Calculated properties

hexagonal GaPt2Al4Ge (P-6m2, #187)
functional: DFT (PBEsol)
V/N: 16.4 A^3/atom

monoclinic Zn2HgS3 (Cm, #8)
functional: MACE-MPA-0 (machine-learned potential)
V/N: 22.4 A^3/atom

orthorhombic GaHf2In3Pd6 (Cmmm, #65)
functional: SOGGA11
V/N: 18.1 A^3/atom

GaSb
functional: HSE06 hybrid DFT
V/N: 28.9 A^3/atom

rocksalt ZrC
functional: rSCAN
V/N: 13.0 A^3/atom
experimental value: volume 12.98 Å³/atom (298 K, diffraction)

tetragonal ordered In0.25Ga0.75As (I-42m, #121), pressure: 6 GPa
functional: DFT (PBEsol)
V/N: 22.2 A^3/atom

cubic Fe3Si (Fm-3m, #225), uniaxial strain ∥ [110]: -1.2%
functional: r²SCAN+rVV10
V/N: 11.0 A^3/atom
experimental value: unstrained Fe3Si (Fm-3m): volume 11.34 Å³/atom (diffraction)

tetragonal YSbV2O8 (I-4m2, #119)
functional: r2SCAN meta-GGA
V/N: 13.4 A^3/atom

trigonal Al2BPAs2 (P3m1, #156), pressure: 12 GPa
functional: DFT (PBEsol)
V/N: 17.0 A^3/atom

rhombohedral Ge3Sn6C (R3m, #160)
functional: PET-OMAD-S (machine-learned potential)
V/N: 27.0 A^3/atom

In3GaN4 (I-42m)
functional: r2SCAN meta-GGA
V/N: 14.4 A^3/atom

monoclinic RhClIBr (C2, #5)
functional: r²SCAN+D3(BJ)
V/N: 27.5 A^3/atom

orthorhombic Al5Re (Amm2, #38)
functional: AM05
V/N: 14.8 A^3/atom

orthorhombic Ga3In3SbAs5 (Pmm2, #25)
functional: DFT (PBEsol)
V/N: 26.3 A^3/atom

orthorhombic ordered In0.2Al0.8P (Imm2, #44)
functional: r2SCAN meta-GGA
V/N: 21.5 A^3/atom

cubic RuNb3 (Pm-3n, #223)
functional: PET-OMAD-S (machine-learned potential)
V/N: 16.7 A^3/atom

monoclinic Zn2HgCd3Se6 (Cm, #8)
functional: r2SCAN meta-GGA
V/N: 26.9 A^3/atom

tetragonal NbSiAs (P4/nmm, #129)
functional: HSE03
V/N: 16.0 A^3/atom
experimental value: volume 16.04 Å³/atom (diffraction)

hexagonal Ta2Hf3Sc (P-62m, #189)
functional: DFT (PBEsol)
V/N: 20.4 A^3/atom

monoclinic In2SrI4 (C2/m, #12), pressure: 1 GPa
functional: DFT (PBEsol)
V/N: 38.2 A^3/atom

MoPt2-type Pt2W, +3% (001) biaxial strain
functional: HSE12
V/N: 15.6 A^3/atom

NiGe (P4/nmm)
functional: OFR2
V/N: 12.9 A^3/atom
experimental value: NiGe (Pnma): volume 13.40 Å³/atom (diffraction)

orthorhombic Rh5Ta (Cmmm, #65)
functional: SG4
V/N: 14.0 A^3/atom

cubic Zn2Cu6N (Fm-3m, #225)
functional: rev-vdW-DF2
V/N: 11.9 A^3/atom

rhombohedral B5N2As3 (R3m, #160), pressure: 3 GPa
functional: DFT (PBEsol)
V/N: 10.3 A^3/atom

CaRhMnSi2 (I-4m2)
functional: r2SCAN meta-GGA
V/N: 16.6 A^3/atom

ZrSi (Cmcm)
functional: r2SCAN meta-GGA
V/N: 20.8 A^3/atom
experimental value: volume 17.49 Å³/atom (diffraction)

orthorhombic Ir3Ru (Cmmm, #65)
functional: PET-OMAD-S (machine-learned potential)
V/N: 13.9 A^3/atom

trigonal Bi2TiHf3P2 (P3m1, #156)
functional: rev-vdW-DF2
V/N: 20.8 A^3/atom

monoclinic ZnCd2O3 (Cc, #9), pressure: 5 GPa
functional: r²SCAN50
V/N: 13.7 A^3/atom

rock-salt AlSb (Fm-3m)
functional: HSE03
V/N: 23.3 A^3/atom
experimental value: AlSb (F-43m): volume 28.86 Å³/atom (diffraction)

monoclinic Cu2Pd (C2/m, #12), uniaxial strain ∥ [100]: -1.2%
functional: DFT (PBEsol)
V/N: 12.5 A^3/atom